Relaxed structures from a DFT study of Ce on Ga's site in GaP (F-43m)

They can include metastable forms and reference structures, such as a clean host or a free molecule. Learned potentials proposed many of the starting structures, and made any amorphous part.

A periodic cell (CeGa26P27, charge +1), relaxed in r2SCAN with forces of up to 0.16 eV/Å left:
54
Lattice="-8.178 0 8.178 0 8.178 8.178 -8.178 8.178 0" pbc="T T T"
Ce -7.624 7.56 0.545
Ga -2.829 0.065 2.767
P -4.133 4.144 4.049
P -6.872 6.875 4.027
P -9.578 9.582 4.068
Ga -5.41 0.065 5.348
Ga -2.769 2.777 5.411
Ga -5.491 5.506 5.405
Ga -8.223 8.226 5.437
Ga -10.901 5.453 5.454
Ga -8.188 2.63 5.559
P -6.839 4.13 6.781
P -9.558 6.838 6.8
P -4.12 6.847 6.788
P -12.289 9.581 6.78
P -6.836 9.56 6.8
P -9.572 12.296 6.784
Ga -5.425 2.827 8.121
Ga -2.833 5.416 8.122
Ga -10.92 8.225 8.135
Ga -8.218 10.923 8.139
Ga -10.796 2.627 8.168
Ga -8.195 5.479 8.164
Ga -5.475 8.199 8.166
P -9.577 4.129 9.519
P -6.83 6.832 9.526
P -12.33 6.873 9.485
P -9.556 9.559 9.521
P -4.122 9.579 9.515
P -12.277 12.262 9.546
P -6.87 12.337 9.485
P -14.869 9.81 9.665
P -9.845 14.823 9.715
Ga -8.235 2.826 10.932
Ga -10.953 5.503 10.868
Ga -5.473 5.469 10.883
Ga -8.19 8.198 10.882
Ga -10.904 10.909 10.902
Ga -5.488 10.964 10.868
Ga -13.556 8.303 10.979
Ga -8.281 13.551 11
P -9.568 6.845 12.237
P -6.841 9.578 12.234
P -12.187 9.556 12.346
P -14.987 12.26 12.256
P -12.269 14.987 12.263
P -9.549 12.181 12.355
Ga -8.233 5.414 13.521
Ga -13.631 10.907 13.629
Ga -10.803 8.204 13.731
P -14.812 14.816 14.682
P -12.176 12.178 14.984
P -9.337 9.354 15.198
Ga -13.532 13.546 16.252

A periodic cell (CeGa26P27, charge -1, atomic moments summing to 1.4 μB), relaxed in r2SCAN:
54
Lattice="-8.178 0 8.178 0 8.178 8.178 -8.178 8.178 0" pbc="T T T"
Ce -7.455 7.486 0.698
P -4.138 4.15 4.041
P -6.895 6.881 4.04
P -9.585 9.581 4.06
Ga -2.773 2.773 5.411
Ga -5.51 5.521 5.394
Ga -8.231 8.205 5.427
P -6.831 4.13 6.774
P -9.565 6.833 6.792
P -4.12 6.846 6.783
P -12.297 9.578 6.776
P -6.849 9.559 6.793
P -9.578 12.302 6.781
Ga -5.43 2.825 8.135
Ga -2.816 5.44 8.143
Ga -10.926 8.207 8.131
Ga -8.217 10.933 8.144
Ga -8.197 5.47 8.159
Ga -5.475 8.201 8.163
P -9.583 4.13 9.523
P -6.827 6.822 9.529
P -12.317 6.887 9.46
P -9.563 9.559 9.512
P -4.122 9.584 9.518
P -12.268 12.269 9.528
P -6.871 12.32 9.49
P -14.845 9.885 9.689
P -9.836 14.843 9.701
Ga -10.966 5.52 10.842
Ga -8.226 2.822 10.923
Ga -5.462 5.458 10.896
Ga -8.193 8.199 10.884
Ga -2.817 8.218 10.922
Ga -13.587 8.31 10.945
Ga -10.917 10.906 10.903
Ga -5.5 10.97 10.855
Ga -8.315 13.56 10.987
P -9.577 6.844 12.234
P -6.837 9.584 12.234
P -12.198 9.537 12.338
P -15.009 12.266 12.263
P -12.265 15.001 12.265
P -9.548 12.166 12.36
Ga -8.22 5.434 13.534
Ga -5.43 8.219 13.535
Ga -13.635 10.907 13.618
Ga -10.912 13.621 13.625
Ga -10.79 8.232 13.744
Ga -8.202 10.792 13.751
P -14.825 14.83 14.671
P -12.178 12.166 14.99
P -9.313 9.335 15.221
Ga -13.551 13.565 16.222
Ga -10.784 10.791 16.33

A periodic cell (CeGa26P27, charge -3), relaxed in r2SCAN with forces of up to 0.24 eV/Å left:
54
Lattice="-8.178 0 8.178 0 8.178 8.178 -8.178 8.178 0" pbc="T T T"
Ga -5.319 8.177 2.861
P -4.091 4.073 4.073
P -6.811 6.788 4.068
P -9.545 9.51 4.085
Ga -8.02 2.773 5.255
Ga -8.174 8.134 5.446
Ga -5.448 5.431 5.477
Ga -5.357 10.847 5.493
Ga -10.892 10.899 5.455
Ga -2.415 8.105 5.754
P -6.765 3.998 6.834
P -9.517 6.745 6.826
P -4.128 6.791 6.822
P -12.255 9.512 6.818
P -6.826 9.515 6.821
P -9.547 12.315 6.81
Ce -8.535 0.93 7.656
Ga -8.182 5.332 8.171
Ga -2.72 5.518 8.222
Ga -10.895 8.124 8.181
Ga -5.495 8.114 8.192
Ga -8.197 10.916 8.162
Ga -2.789 10.774 8.306
Ga -13.568 10.866 8.271
P -9.543 15.193 9.397
P -6.819 6.716 9.54
P -12.277 6.782 9.547
P -9.536 9.516 9.535
P -6.858 12.325 9.512
P -9.513 3.984 9.566
P -4.195 9.483 9.619
P -12.199 12.248 9.573
P -14.826 9.505 9.704
Ga -8.246 13.797 10.737
Ga -10.864 5.416 10.881
Ga -8.17 8.113 10.871
Ga -16.267 10.863 10.948
Ga -5.499 10.913 10.867
Ga -13.595 13.582 10.941
Ga -10.926 16.291 10.903
Ga -10.871 10.861 10.986
P -9.419 12.345 12.132
P -9.529 6.775 12.225
P -6.741 9.478 12.192
P -14.941 12.217 12.325
P -12.193 14.897 12.327
P -12.101 9.438 12.42
Ga -8.126 5.484 13.612
Ga -13.601 16.278 13.62
Ga -10.826 13.415 13.709
P -10.074 10.513 14.344
P -15.058 15.086 14.979
P -12.318 12.257 15.131
Ga -13.721 13.701 16.3

A periodic cell (CeGa26P27, charge -3, atomic moments summing to 1.4 μB), relaxed in r2SCAN with forces of up to 0.17 eV/Å left:
54
Lattice="-8.178 0 8.178 0 8.178 8.178 -8.178 8.178 0" pbc="T T T"
Ga -2.877 2.78 0.1
Ga -2.682 5.408 2.725
Ga -8.075 10.82 2.783
Ga -5.309 8.166 2.861
P -4.083 4.051 4.087
P -6.795 6.769 4.078
P -9.532 9.492 4.104
Ga -8.066 2.829 5.242
Ga -5.449 5.401 5.486
Ga -8.171 8.105 5.454
Ga -5.383 10.845 5.481
Ga -10.875 10.882 5.465
Ga -2.433 8.159 5.728
P -9.51 6.718 6.835
P -4.113 6.775 6.805
P -12.233 9.493 6.811
P -6.82 9.494 6.82
P -9.533 12.298 6.811
P -6.77 3.973 6.851
Ce -8.56 0.984 7.734
Ga -8.163 5.33 8.188
Ga -10.89 8.104 8.176
Ga -5.466 8.101 8.177
Ga -8.183 10.903 8.162
Ga -10.897 13.672 8.218
Ga -13.56 10.819 8.269
P -9.53 15.157 9.389
P -6.794 6.719 9.547
P -9.527 9.497 9.524
P -6.835 12.3 9.513
P -9.497 3.981 9.587
P -12.268 6.766 9.55
P -4.132 9.477 9.584
P -12.212 12.229 9.562
P -14.822 9.482 9.702
Ga -8.21 13.781 10.723
Ga -8.162 8.107 10.874
Ga -5.471 10.888 10.871
Ga -13.576 13.579 10.945
Ga -10.888 16.268 10.905
Ga -10.869 10.851 10.957
P -9.434 12.365 12.081
P -9.522 6.776 12.232
P -6.759 9.481 12.216
P -14.95 12.223 12.31
P -12.19 14.907 12.334
P -12.105 9.453 12.413
Ga -16.295 13.662 13.624
Ga -13.61 16.27 13.636
Ga -10.813 13.397 13.705
P -10.156 10.639 14.335
P -15.104 15.128 14.992
P -12.41 12.338 15.094
Ga -13.776 13.75 16.313

A periodic cell (CeGa26P27, charge -3, atomic moments summing to 2.2 μB), relaxed in r2SCAN with forces of up to 0.16 eV/Å left:
54
Lattice="-8.178 0 8.178 0 8.178 8.178 -8.178 8.178 0" pbc="T T T"
Ga -2.643 2.648 0.087
Ga -5.408 2.7 2.749
Ga -8.172 5.456 2.732
Ga -10.844 8.115 2.77
P -4.048 4.103 4.112
P -6.786 6.834 4.066
P -9.497 9.555 4.093
Ga -2.841 8.147 5.321
Ga -8.071 2.656 5.51
Ga -10.847 5.372 5.495
Ga -5.425 5.482 5.476
Ga -13.568 8.116 5.492
Ga -8.14 8.182 5.463
Ga -10.855 10.908 5.486
P -6.764 4.119 6.826
P -9.505 6.814 6.837
P -6.771 9.538 6.848
P -12.247 9.556 6.84
P -9.498 12.29 6.847
P -4.048 6.811 6.85
Ga -13.609 5.449 8.167
Ga -8.137 5.455 8.208
Ga -10.882 8.181 8.201
Ga -5.401 8.169 8.215
Ga -13.65 10.893 8.233
Ga -8.136 10.909 8.209
Ga -10.851 13.63 8.252
P -15.125 9.522 9.388
P -9.513 4.118 9.58
P -12.273 6.83 9.554
P -6.768 6.804 9.574
P -9.498 9.538 9.57
P -4.045 9.502 9.609
P -12.241 12.247 9.563
P -6.772 12.278 9.57
P -9.508 14.975 9.591
Ga -13.743 8.246 10.772
Ga -10.861 5.486 10.919
Ga -8.128 8.171 10.939
Ga -16.28 10.893 10.869
Ga -13.574 13.619 10.947
Ga -10.857 10.909 10.96
P -12.362 9.524 12.154
P -9.482 6.811 12.297
P -6.729 9.503 12.291
P -14.955 12.247 12.282
P -9.422 12.254 12.292
P -12.193 14.963 12.323
Ga -13.559 10.906 13.661
Ga -16.266 13.629 13.676
P -10.255 10.216 14.253
P -14.924 14.98 15.014
P -12.224 12.248 15.096
Ce -8.854 8.444 15.661

A periodic cell (CeGa26P27, charge -2, atomic moments summing to 0.9 μB), relaxed in r2SCAN with forces of up to 0.27 eV/Å left:
54
Lattice="-8.178 0 8.178 0 8.178 8.178 -8.178 8.178 0" pbc="T T T"
Ga -2.789 2.808 0.073
P -4.084 4.08 4.081
P -6.807 6.79 4.071
P -9.517 9.53 4.097
Ga -8.082 2.835 5.362
Ga -5.459 5.429 5.469
Ga -8.155 8.147 5.452
Ga -10.891 10.903 5.457
Ga -2.502 8.029 5.678
P -6.756 4.038 6.849
P -9.514 6.769 6.827
P -4.143 6.761 6.832
P -12.244 9.525 6.828
P -6.808 9.53 6.82
P -9.53 12.292 6.806
Ga -8.156 5.387 8.189
Ga -10.883 8.146 8.187
Ga -5.465 8.14 8.181
Ga -8.177 10.916 8.169
Ga -10.907 13.642 8.205
Ga -13.585 10.867 8.265
P -12.27 6.794 9.539
P -9.519 9.527 9.54
P -6.815 12.29 9.525
P -9.575 15.045 9.511
P -9.499 4.038 9.585
P -6.787 6.763 9.556
P -4.106 9.522 9.556
P -12.207 12.227 9.578
P -14.873 9.514 9.652
Ga -8.199 13.698 10.81
Ga -10.876 5.433 10.887
Ga -8.16 8.139 10.885
Ga -16.262 10.869 10.935
Ga -5.458 10.893 10.888
Ga -13.587 13.582 10.925
Ga -10.902 16.34 10.914
Ga -13.535 8.175 10.991
Ga -10.878 10.841 10.979
P -9.509 6.765 12.213
P -6.784 9.52 12.246
P -9.473 12.325 12.184
P -14.934 12.222 12.304
P -12.224 14.963 12.288
P -12.139 9.415 12.382
Ga -13.541 10.839 13.644
Ga -16.304 13.634 13.603
Ga -13.594 16.331 13.615
Ga -10.867 13.551 13.651
P -10.119 10.357 14.382
P -14.989 15.025 14.938
P -12.323 12.315 15.049
Ce -8.594 8.813 15.881
Ga -13.695 13.688 16.326

A periodic cell (CeGa26P27, charge -2, atomic moments summing to 1.8 μB), relaxed in r2SCAN with forces of up to 0.17 eV/Å left:
54
Lattice="-8.178 0 8.178 0 8.178 8.178 -8.178 8.178 0" pbc="T T T"
Ga -2.828 2.776 0.06
Ga -5.377 8.15 2.783
Ga -8.089 10.857 2.772
P -4.066 4.066 4.099
P -6.789 6.779 4.09
P -9.516 9.514 4.102
Ga -8.098 2.795 5.316
Ga -5.436 5.417 5.482
Ga -8.149 8.14 5.456
Ga -2.624 8.111 5.542
Ga -10.876 10.879 5.468
P -6.776 4.013 6.845
P -9.511 6.766 6.826
P -4.085 6.775 6.839
P -12.239 9.513 6.829
P -6.801 9.52 6.828
P -9.522 12.276 6.817
Ga -8.159 5.379 8.183
Ga -10.878 8.139 8.19
Ga -5.439 8.152 8.192
Ga -8.167 10.908 8.181
Ga -10.873 13.631 8.229
Ga -13.574 10.852 8.258
P -12.247 6.777 9.55
P -6.795 6.766 9.544
P -9.516 9.519 9.547
P -6.811 12.289 9.535
P -9.526 15.064 9.468
P -9.496 4.014 9.565
P -4.095 9.519 9.582
P -12.223 12.241 9.57
P -14.86 9.525 9.667
Ga -8.193 13.715 10.81
Ga -10.861 5.416 10.906
Ga -8.149 8.146 10.903
Ga -5.45 10.897 10.896
Ga -13.595 13.599 10.925
Ga -10.868 16.305 10.9
Ga -10.882 10.864 10.955
P -9.481 12.335 12.177
P -9.501 6.773 12.261
P -12.204 9.455 12.316
P -6.76 9.513 12.252
P -14.946 12.241 12.299
P -12.232 14.975 12.284
Ga -13.568 10.861 13.641
Ga -16.286 13.632 13.648
Ga -10.88 13.57 13.638
Ga -13.611 16.299 13.654
P -10.174 10.324 14.328
P -12.33 12.322 15.037
P -15.029 15.047 14.998
Ce -8.56 8.914 15.931
Ga -13.695 13.694 16.329

A periodic cell (CeGa26P27, atomic moments summing to 0.9 μB), relaxed in r2SCAN with forces of up to 0.13 eV/Å left:
54
Lattice="-8.178 0 8.178 0 8.178 8.178 -8.178 8.178 0" pbc="T T T"
Ce -7.62 7.568 0.536
P -6.863 6.873 4.025
P -4.133 4.141 4.052
P -9.579 9.578 4.065
Ga -2.767 2.77 5.418
Ga -5.495 5.506 5.409
Ga -8.219 8.218 5.431
P -6.835 4.123 6.783
P -9.558 6.834 6.801
P -4.117 6.844 6.788
P -12.298 9.579 6.782
P -6.835 9.559 6.797
P -9.576 12.302 6.785
Ga -5.431 2.818 8.14
Ga -2.826 5.424 8.139
Ga -10.928 8.219 8.139
Ga -8.219 10.925 8.138
Ga -8.191 5.471 8.167
Ga -5.471 8.198 8.168
P -9.576 4.123 9.522
P -6.824 6.826 9.533
P -12.337 6.872 9.488
P -9.56 9.559 9.521
P -4.123 9.582 9.522
P -12.275 12.263 9.534
P -6.872 12.333 9.483
P -14.835 9.838 9.695
P -9.87 14.809 9.731
Ga -8.22 2.809 10.922
Ga -10.956 5.505 10.861
Ga -5.463 5.459 10.896
Ga -8.191 8.197 10.885
Ga -2.82 8.23 10.936
Ga -10.907 10.916 10.904
Ga -5.497 10.969 10.863
Ga -13.554 8.325 10.98
Ga -8.297 13.564 10.981
P -9.573 6.843 12.239
P -6.837 9.581 12.234
P -15.004 12.256 12.255
P -12.269 15.005 12.264
P -12.178 9.557 12.355
P -9.542 12.187 12.353
Ga -8.225 5.415 13.523
Ga -5.421 8.23 13.533
Ga -13.63 10.915 13.625
Ga -10.907 13.631 13.624
Ga -10.799 8.215 13.737
Ga -8.2 10.811 13.73
P -14.791 14.786 14.646
P -12.173 12.18 14.989
P -9.349 9.379 15.183
Ga -13.545 13.551 16.234
Ga -10.8 10.805 16.337

A periodic cell (CeGa26P27, charge -1, atomic moments summing to 1.4 μB), relaxed in r2SCAN with forces of up to 0.13 eV/Å left:
54
Lattice="-8.178 0 8.178 0 8.178 8.178 -8.178 8.178 0" pbc="T T T"
Ce -7.471 8.05 0.675
Ga -0.105 2.723 2.732
P -4.118 4.108 4.025
P -6.853 6.863 4.003
P -9.62 9.507 4.033
Ga -2.76 2.717 5.384
Ga -5.466 5.491 5.381
Ga -8.222 8.179 5.397
P -6.813 4.11 6.742
P -12.29 9.509 6.699
P -9.579 12.279 6.746
P -9.56 6.801 6.762
P -4.094 6.84 6.761
P -6.85 9.538 6.76
Ga -5.408 2.725 8.037
Ga -8.195 5.434 8.129
Ga -2.762 5.439 8.114
Ga -10.924 8.185 8.093
Ga -5.484 8.175 8.126
Ga -8.218 10.92 8.106
P -12.265 12.258 9.431
P -9.58 4.105 9.506
P -6.841 6.801 9.489
P -12.321 6.861 9.458
P -9.567 9.543 9.474
P -4.125 9.545 9.487
P -6.854 12.303 9.463
P -9.712 14.909 9.584
P -14.467 10.148 10.031
Ga -5.503 5.375 10.825
Ga -10.947 5.489 10.842
Ga -8.208 8.178 10.843
Ga -10.919 10.924 10.841
Ga -5.489 10.928 10.835
Ga -2.822 8.141 10.871
Ga -8.263 13.596 10.891
Ga -13.463 8.252 11.028
P -9.568 6.835 12.226
P -6.843 9.548 12.196
P -15.07 12.252 12.237
P -12.317 14.93 12.188
P -9.543 12.214 12.269
P -12.129 9.574 12.371
Ga -5.457 8.145 13.497
Ga -8.213 5.438 13.559
Ga -13.664 10.915 13.582
Ga -10.928 13.619 13.576
Ga -10.764 8.224 13.734
Ga -8.199 10.851 13.651
P -14.921 14.908 14.782
P -12.231 12.206 14.956
P -9.344 9.462 15.159
Ga -13.609 13.594 16.227
Ga -10.852 10.844 16.305

A periodic cell (CeGa26P27, charge -1, atomic moments summing to 1.4 μB), relaxed in r2SCAN with forces of up to 0.14 eV/Å left:
54
Lattice="-8.178 0 8.178 0 8.178 8.178 -8.178 8.178 0" pbc="T T T"
Ga -2.683 0.123 2.672
P -6.829 6.809 4.045
P -4.08 4.104 4.063
P -9.514 9.604 4.078
Ga -2.711 2.745 5.44
Ga -5.456 5.45 5.434
Ga -8.182 8.197 5.418
P -6.811 4.076 6.798
P -9.531 6.82 6.782
P -4.072 6.806 6.801
P -6.788 9.54 6.779
P -12.269 9.555 6.785
P -9.497 12.284 6.769
Ga -10.895 8.198 8.139
Ga -8.156 10.904 8.145
Ga -10.966 13.501 8.122
Ga -5.484 2.681 8.163
Ga -8.165 5.46 8.157
Ga -5.431 8.188 8.165
Ce -8.494 15.74 8.667
P -9.53 4.096 9.519
P -12.261 6.831 9.508
P -6.79 6.816 9.522
P -9.523 9.543 9.516
P -4.098 9.595 9.507
P -12.315 12.172 9.495
P -6.786 12.283 9.494
P -14.984 9.585 9.556
P -10.188 14.31 10.169
Ga -8.132 2.759 10.885
Ga -10.887 5.476 10.871
Ga -13.622 8.216 10.876
Ga -8.154 8.187 10.885
Ga -10.902 10.891 10.895
Ga -5.459 10.916 10.884
Ga -13.57 13.641 10.88
Ga -8.159 13.452 10.991
P -14.959 12.284 12.23
P -12.23 15.07 12.226
P -9.525 6.826 12.25
P -12.253 9.517 12.26
P -6.805 9.547 12.263
P -9.514 12.141 12.35
Ga -8.117 5.465 13.578
Ga -10.874 8.208 13.635
Ga -5.413 8.179 13.583
Ga -13.603 10.92 13.597
Ga -10.895 13.64 13.572
Ga -8.181 10.813 13.7
P -14.894 14.958 14.876
P -9.525 9.496 15.045
P -12.227 12.268 14.965
Ga -10.875 10.903 16.306
Ga -13.588 13.64 16.281

A periodic cell (CeGa26P27, charge -1, atomic moments summing to 1.4 μB), relaxed in r2SCAN with forces of up to 0.19 eV/Å left:
54
Lattice="-8.178 0 8.178 0 8.178 8.178 -8.178 8.178 0" pbc="T T T"
Ga -2.741 2.721 0.099
Ga -5.41 2.718 2.756
Ga -8.141 5.451 2.757
Ga -10.885 8.154 2.81
P -4.049 4.11 4.112
P -6.781 6.84 4.089
P -9.504 9.558 4.117
Ga -8.057 2.739 5.408
Ga -10.846 5.379 5.497
Ga -5.393 5.502 5.467
Ga -13.529 8.153 5.461
Ga -8.146 8.182 5.473
Ga -10.852 10.939 5.485
P -6.759 4.121 6.809
P -9.51 6.809 6.833
P -6.782 9.54 6.848
P -12.22 9.56 6.837
P -4.015 6.862 6.859
P -9.481 12.308 6.859
Ce -0.637 8.114 7.521
Ga -13.582 5.436 8.205
Ga -8.15 5.446 8.19
Ga -10.871 8.182 8.198
Ga -5.415 8.186 8.22
Ga -13.661 10.873 8.197
Ga -8.129 10.919 8.217
Ga -10.901 13.605 8.27
P -15.147 9.504 9.369
P -9.528 4.113 9.572
P -12.25 6.836 9.561
P -6.782 6.81 9.561
P -9.498 9.542 9.564
P -4.054 9.518 9.614
P -12.282 12.225 9.552
P -6.771 12.285 9.579
P -9.598 14.921 9.703
Ga -13.744 8.231 10.771
Ga -10.87 5.492 10.939
Ga -8.124 8.188 10.928
Ga -16.32 10.874 10.856
Ga -10.861 10.921 10.924
Ga -13.592 13.633 10.929
P -12.375 9.568 12.144
P -14.964 12.223 12.239
P -9.482 6.856 12.317
P -6.728 9.516 12.292
P -9.45 12.265 12.266
P -12.203 14.952 12.318
Ga -11.028 8.239 13.477
Ga -16.25 13.604 13.614
Ga -13.598 10.917 13.663
P -10.051 10.146 14.449
P -14.809 14.908 14.924
P -12.248 12.255 15.069

A periodic cell (CeGa26P27, charge -2, atomic moments summing to 1.8 μB), relaxed in r2SCAN:
54
Lattice="-8.178 0 8.178 0 8.178 8.178 -8.178 8.178 0" pbc="T T T"
Ce -7.41 7.427 0.761
P -4.136 4.149 4.042
P -6.899 6.902 4.04
P -9.586 9.582 4.061
Ga -2.761 2.768 5.421
Ga -5.522 5.524 5.382
Ga -8.228 8.202 5.429
P -6.829 4.13 6.775
P -9.561 6.84 6.795
P -4.123 6.843 6.776
P -12.296 9.578 6.774
P -6.85 9.561 6.791
P -9.575 12.308 6.783
Ga -5.441 2.801 8.133
Ga -2.816 5.439 8.142
Ga -10.924 8.202 8.132
Ga -8.213 10.932 8.143
Ga -8.199 5.466 8.158
Ga -5.47 8.204 8.159
P -9.583 4.13 9.527
P -6.826 6.825 9.529
P -12.318 6.901 9.454
P -9.562 9.56 9.507
P -4.122 9.591 9.52
P -12.274 12.262 9.522
P -6.879 12.315 9.473
P -14.862 9.865 9.676
P -9.845 14.859 9.682
Ga -10.975 5.524 10.833
Ga -5.508 10.982 10.848
Ga -8.226 2.804 10.916
Ga -5.461 5.454 10.896
Ga -8.196 8.203 10.887
Ga -2.814 8.218 10.92
Ga -10.912 10.908 10.899
Ga -13.584 8.31 10.951
Ga -8.311 13.578 10.975
P -9.58 6.841 12.232
P -6.835 9.589 12.237
P -12.194 9.543 12.338
P -15.012 12.262 12.259
P -12.267 15.002 12.268
P -9.54 12.177 12.351
Ga -8.217 5.434 13.539
Ga -5.437 8.214 13.547
Ga -13.635 10.907 13.619
Ga -10.905 13.628 13.627
Ga -10.785 8.233 13.747
Ga -8.209 10.793 13.754
P -14.845 14.843 14.684
P -12.179 12.173 14.991
P -9.306 9.327 15.228
Ga -13.556 13.569 16.224
Ga -10.778 10.792 16.325

A periodic cell (CeGa63P64, charge +1), relaxed in r2SCAN:
128
Lattice="-10.904 0 10.904 0 10.904 10.904 -10.904 10.904 0" pbc="T T T"
Ga -2.647 2.646 0.017
Ga -5.39 5.389 0.019
Ce -10.448 10.423 0.452
Ga -5.456 2.724 2.733
Ga -8.174 5.457 2.729
Ga -2.725 5.455 2.733
Ga -5.455 8.175 2.73
Ga -2.821 0.015 2.824
Ga -0.015 2.814 2.818
P -4.088 4.086 4.091
P -6.815 6.815 4.089
P -9.553 9.555 4.065
P -12.266 12.264 4.104
Ga -8.171 2.724 5.448
Ga -8.174 8.175 5.449
Ga -2.723 8.169 5.449
Ga -10.884 5.39 5.513
Ga -5.449 5.448 5.455
Ga -13.625 8.155 5.491
Ga -16.347 10.903 5.459
Ga -10.903 10.903 5.466
Ga -5.392 10.884 5.512
Ga -13.634 13.632 5.463
Ga -8.157 13.625 5.489
Ga -10.904 16.343 5.458
P -6.813 4.086 6.816
P -9.537 6.815 6.818
P -4.088 6.812 6.816
P -12.258 9.532 6.829
P -6.814 9.536 6.82
P -14.987 12.262 6.821
P -9.533 12.257 6.828
P -12.264 14.985 6.821
Ga -8.078 0.014 8.081
Ga -0.011 8.08 8.082
Ga -13.6 5.413 8.207
Ga -8.171 5.455 8.179
Ga -16.316 8.155 8.182
Ga -10.896 8.171 8.193
Ga -5.455 8.169 8.181
Ga -13.624 10.902 8.184
Ga -8.171 10.897 8.192
Ga -16.345 13.632 8.174
Ga -10.903 13.623 8.184
Ga -5.413 13.601 8.206
Ga -13.634 16.344 8.174
Ga -8.157 16.318 8.181
Ga -10.887 2.646 8.257
Ga -2.646 10.888 8.257
P -9.526 4.09 9.549
P -17.705 12.264 9.541
P -14.986 14.985 9.544
P -9.533 14.979 9.549
P -12.265 17.705 9.542
P -12.253 6.802 9.555
P -6.807 6.805 9.551
P -14.98 9.532 9.55
P -9.53 9.53 9.553
P -4.091 9.525 9.551
P -12.258 12.257 9.55
P -6.803 12.253 9.554
Ga -8.085 2.814 10.89
Ga -10.886 5.448 10.921
Ga -2.821 8.08 10.892
Ga -13.616 8.171 10.912
Ga -8.169 8.168 10.915
Ga -16.342 10.903 10.904
Ga -10.895 10.894 10.913
Ga -5.451 10.885 10.921
Ga -13.624 13.623 10.905
Ga -8.172 13.615 10.911
Ga -16.349 16.344 10.903
Ga -10.904 16.341 10.903
P -12.259 4.09 12.282
P -14.99 6.815 12.271
P -9.526 6.805 12.282
P -12.255 9.53 12.278
P -6.807 9.524 12.283
P -17.743 9.555 12.254
P -14.98 12.257 12.275
P -9.531 12.254 12.277
P -4.093 12.257 12.281
P -17.66 15.016 12.298
P -12.258 14.979 12.274
P -6.817 14.989 12.271
P -15.023 17.654 12.297
P -9.556 17.745 12.251
P -20.258 12.538 12.454
P -12.553 20.24 12.473
Ga -10.893 8.168 13.639
Ga -13.616 10.897 13.637
Ga -8.169 10.892 13.639
Ga -10.898 13.615 13.636
Ga -19.068 16.353 13.643
Ga -16.355 19.066 13.644
Ga -18.997 10.963 13.715
Ga -16.318 13.626 13.652
Ga -13.626 16.318 13.651
Ga -10.959 18.993 13.723
P -12.257 6.805 15
P -14.987 9.536 14.993
P -9.525 9.524 15.001
P -12.254 12.253 15.005
P -6.807 12.256 15.001
P -14.966 14.966 15.034
P -9.537 14.988 14.991
P -17.702 17.699 15.009
P -17.642 12.276 15.069
P -20.414 15.016 15.051
P -12.277 17.638 15.073
P -15.021 20.411 15.054
Ga -10.887 10.886 16.357
Ga -13.601 13.601 16.396
Ga -16.338 16.338 16.373
Ga -19.068 19.065 16.355
P -12.257 9.525 17.716
P -9.526 12.256 17.715
P -17.678 14.966 17.744
P -20.414 17.653 17.687
P -14.966 17.676 17.745
P -17.656 20.411 17.689
P -14.931 12.232 17.781
P -12.233 14.93 17.782
P -20.234 20.237 20.157
P -17.638 17.636 20.433
P -14.93 14.93 20.477
P -12.119 12.123 20.594
Ga -18.986 18.99 21.753
